DFT results

Al3Ga3P4N2 [P3m1, trigonal], -1.2% (11-20) biaxial strain; PBE0; computed Eg^dir 1.383 eV; strain energy 3.840 meV atom⁻¹; average in-plane stress (σxx + σyy)/2 (tensile > 0) -2.920 GPa
Nb3ZrSe8 [R-3m, rhombohedral]; r2SCAN+rVV10; formation energy from the elements -1.1 eV atom⁻¹
AgEuTeF [P4/nmm, tetragonal], keeping the EuAgSeF lattice; DFT (PBEsol); computed bandgap energy 0.2 eV
alpha-Ga4GeO8 [C2/m, monoclinic]; r2SCAN meta-GGA; lattice constant a 12.25 Å; unit cell dimension b 3.012 Å; cell parameter along the c axis 9.419 Å; density 5.602 g cm⁻³; average nearest-neighbor distance 1.855 Å; β (conventional cell) 125.1 °; vs experiment: a = 12.169, b = 3.005, c = 9.414 Å (diffraction, on the paper's own axes)
iron disilicide [Cmce, orthorhombic], -3% (010) biaxial strain, out-of-plane dimension fixed; r2SCAN meta-GGA; harmonic mean of the directional hole effective masses 0.286 m₀; strain energy 34.94 meV atom⁻¹; average in-plane stress (σxx + σyy)/2 (tensile > 0) -16.44 GPa; vs experiment: unstrained FeSi2 (Cmce): hole mass = 0.9 m_e (multi-band fit to Udono's measured conductivity)
SnY2Te4 [P1, triclinic], Cm atomic arrangement; r2SCAN meta-GGA; cell volume per atom 35 Å3/atom
CuHg7 [Fmmm, orthorhombic]; LDA (VWN); mean density of states in a window of roughly ±0.2 eV centred on EF 0.331 states/eV per atom
Al2Ti6O [P-3m1, trigonal], at p = 9 GPa; r2SCAN meta-GGA; cell volume per atom 14 Å3/atom
lead hafnate [P63/mmc, hexagonal]; r2SCAN meta-GGA (remark: doubtful); harmonic mean of the directional hole effective masses 0.661 m₀
Rh3Pt2Co2 [R3m, rhombohedral]; MACE-MPA-0 (machine-learned potential) (remark: without LO-TO splitting); highest Γ-point phonon frequency 239 cm^-1
PbV3C [Cmcm, orthorhombic], at p = 16 GPa; r2SCAN meta-GGA; lattice constant a 3.044 Å; unit cell dimension b 10.94 Å; cell parameter along the c axis 7.829 Å; density 9.478 g cm⁻³; average nearest-neighbor distance 2.130 Å; shortest C–neighbor distance in the first coordination shell 1.974 Å
C10H8BrN3O2 [P21/m, monoclinic], -2% (001) biaxial strain; EV93; harmonic mean of the directional hole effective masses 4.499 m₀
Ir3ZrGe2Si2 [Pm, monoclinic]; AM05 (remark: doubtful: it includes the strain energy of another functional's geometry); formation energy from the elements -0.4 eV atom⁻¹
Fe3Sn2 [R-3m], +1.5% biaxial strain in the (0001) plane; mBEEF; magnetization M 1.4 μB/atom; vs experiment: unstrained Fe3Sn2 (R-3m): net moment = 1.18 μB/atom (roughly, at 5 K)
Cd3Ti5 [Cmmm, orthorhombic]; HSE06 hybrid DFT; mean density of states in a window of roughly ±0.2 eV centred on EF 0.628 states/eV per atom; polycrystalline shear modulus in the Voigt-Reuss-Hill approximation 55.47 GPa; Young's modulus E in the Hill approximation 141.8 GPa; Poisson's ratio (Voigt–Reuss–Hill average) 0.278; longitudinal wave speed cL in a polycrystal 5.226 km s⁻¹; polycrystalline transverse sound velocity 2.898 km s⁻¹
Al2Ru2La2C [C2/m, monoclinic]; DFT (PBEsol); formation energy from the elements -0.4 eV atom⁻¹
CuAsTe [Pbcn, orthorhombic]; PET-OMat-S (machine-learned potential) (remark: without LO-TO splitting); highest Γ-point phonon frequency 232 cm^-1
CoScBC [Pmm2, orthorhombic]; r2SCAN meta-GGA; lattice constant a 3.342 Å; unit cell dimension b 4.567 Å; cell parameter along the c axis 17.38 Å; density 4.760 g cm⁻³; average nearest-neighbor distance 1.846 Å
Ag2CuAl6 [Immm]; HSE06 hybrid DFT; mean density of states in a window of roughly ±0.2 eV centred on EF 0.255 states/eV per atom
Co2TiGe [Pm-3m, cubic]; PET-OMat-S (machine-learned potential); cell volume per atom 13 Å3/atom
GaCo3Mn2S8 [R-3m, rhombohedral]; r2SCAN meta-GGA (remark: not the ground state); stiffness matrix element C44 40.08 GPa; largest on-site spin moment 4.156 μ_B; Poisson's ratio (Voigt–Reuss–Hill average) 0.298; longitudinal wave speed cL in a polycrystal 6.126 km s⁻¹; polycrystalline transverse sound velocity 3.287 km s⁻¹; elastic-constant Debye temperature TD 426.3 K
AlInZn3Se6 [R3, rhombohedral], -1.5% (0001) biaxial strain; HSE06 hybrid DFT; lattice constant a 6.871 Å; cell parameter along the c axis 19.77 Å; density 5.004 g cm⁻³; average nearest-neighbor distance 2.419 Å; shortest Zn–neighbor distance in the first coordination shell 2.380 Å; longest Zn–neighbour distance in the first coordination sphere 2.511 Å
LaAu5S4 [P-1, triclinic]; PET-MAD-S 1.6 (machine-learned potential); lowest zone-center optical phonon frequency (negative if imaginary) 31.02 cm^-1
wolframite-type nickel molybdate; optB88-vdW (remark: doubtful: it includes the strain energy of another functional's geometry); formation energy from the elements -1.8 eV atom⁻¹; vs experiment: NiMoO4 (C2/m): formation enthalpy = -251.3 kcal/mol (298 K)
C4H21NO6 [P21/m, monoclinic], at p = 2 GPa; rVV10 (remark: without LO-TO splitting); highest Γ-point phonon frequency 3296 cm^-1
Ir4Mn5 [I4/mmm, tetragonal], at p = 3 GPa; MACE-MPA-0 (machine-learned potential) (remark: not the ground state); cell volume per atom 13 Å3/atom
V2Pd [Cmmm]; r2SCAN meta-GGA; formation energy from the elements -0.1 eV atom⁻¹
Sc4SbTe4 [C2/m], -1% uniaxial strain along [001]; PET-OMAD-S (machine-learned potential); cell volume per atom 27 Å3/atom
NbCoBa2O6 [Fm-3m, cubic]; r2SCAN meta-GGA (remark: doubtful: two programs disagree under PBEsol); computed bandgap energy 1.3 eV
Sc2MoS [R-3m]; DFT (PBEsol); cell volume per atom 18 Å3/atom
TaAsTe [Immm, orthorhombic]; r2SCAN meta-GGA; lattice constant a 3.660 Å; unit cell dimension b 5.389 Å; cell parameter along the c axis 12.90 Å; density 10.01 g cm⁻³; average nearest-neighbor distance 2.766 Å
InTa7 [Cmmm, orthorhombic]; HSE06 hybrid DFT (remark: doubtful: it includes the strain energy of another functional's geometry); formation energy from the elements 0.0 eV atom⁻¹